Computed values

[PBE+U] LiNi2Ga3O8 in Cm: theoretical E_CBM − E_VBM over the mesh k-points only (may exceed the true E_g, taken as 0 if below 0.1 eV) = 1.06 eV
[AM05] tetragonal YGe2 in I4/mmm, No. 139: electronic density of states near the Fermi level (within about 0.2 eV) = 0.653 states/eV per atom, mean carrier speed at the Fermi energy = 5.094 10⁵ m/s
[PBEsol] rhombohedral Ga3AlBN5 in R3m, No. 160: volume per atom = 10.1 Å3/atom
[PBEsol] CsCl-type RhIn, biaxially strained by +1% in the (110) plane: volume per atom = 16.4 Å3/atom; vs experiment: unstrained RhIn (Pm-3m): volume = 16.32 Å³/atom (diffraction)
[MACE-MPA-0 (machine-learned potential)] In7P4Sb3 in R3m (remark: without LO-TO splitting): top zone-centre optical mode = 316 1/cm
[PBEsol] trigonal ordered Mg0.25Hg0.75S0.25Se0.75 in P3m1, No. 156: softest optical mode frequency at q = 0 (negative if unstable) = 17.77 1/cm
[HSE06] Hf2ZrNi4Si4 in Immm, +2% uniaxial strain along [001]: theoretical VBM–CBM gap = 0.00 eV
[SG4] tetragonal ordered PbMgS0.5Se1.5 in P4mm, No. 99, biaxially strained by -1.5% in the (110) plane: electron band mass = 0.22 m_0
[SevenNet-l3i5 (machine-learned potential)] Hf6ZrTiO2 in P4/mmm (remark: without LO-TO splitting): top zone-centre optical mode = 495 1/cm
[PBEsol] orthorhombic Fe7Pt in Cmmm, No. 65, biaxially strained by +2% in the (010) plane (remark: doubtful): strain energy = 10.73 meV atom⁻¹
[r2SCAN] tetragonal Mn2Fe3Pt2Ni3 in P4/mmm, No. 123 (remark: not the ground state; doubtful: it includes the strain energy of another functional's geometry): E_f = -0.22 eV atom⁻¹
[MACE-MPA-0 (machine-learned potential)] orthorhombic Ta3W3Cr2 in Immm, No. 71: K_0 = 291 GPa